According to DFT (r2SCAN), KBeSb [P4/nmm, no. 129] has a CBM effective mass of 0.33 m_0.

According to DFT (r2SCAN), CsZn4Sb3 [P-43m, no. 215] has a V/N of 32.4 A^3/atom.

According to r2SCAN+rVV10, BaAuSi [P63/mmc] has a formation energy of -0.65 eV per atom.

At the r2SCAN+rVV10 level, cuprous aluminum tetrabromide [P-42c, no. 112] shows a V/N of 27.8 A^3/atom. Experiment gives it a volume of 29.04 Å³/atom (293 K, diffraction).

According to r2SCAN, of the electrons alone, KTl2BiCl6 [R-3, no. 148] has a birefringence of 0.030 and a refractive index n of 1.820.

At the phonons alone in r2SCAN, at 300 K level, BaAuGe [Fmm2, no. 42] shows an electron λ_mfp (300 K, r2SCAN) of 4.3 nm.

According to DFT (r2SCAN), K2Li3AlSe4 [C222, no. 21] has a crystal density of 3.07 g/cc, an energy above the lowest-energy combination of other phases of -27 meV/atom and an E_coh of 3.44 eV per atom.

According to DFT (PBE), ZnHfN2 [P3m1] has a V/N of 12.3 A^3/atom.

According to DFT (r2SCAN), calcium carbonate [R32, no. 155] has a static dielectric constant ε_0 of 7.8. When CaCO3 (calcite, R-3c) is measured, the static permittivity is 8.67.

According to r2SCAN, for the best-conducting or the mean polarisation, CaRhIn4 [Pmma, no. 51] has a lowest plasmon excitation energy (polarization-averaged or polarized along the best-conducting direction) of 12.33 eV.

According to r2SCAN+rVV10, CsHgCl3 [P4/mbm, no. 127] has a CBM effective mass of 0.61 m_0.

According to r2SCAN+rVV10, BaCu2Sb2 [P4/nmm, no. 129] has a crystal density of 7.27 g/cc, an energy above the lowest-energy combination of other phases of -15 meV/atom, an E_coh of 3.77 eV per atom and a Fermi-level density of states of 0.31 per eV per atom.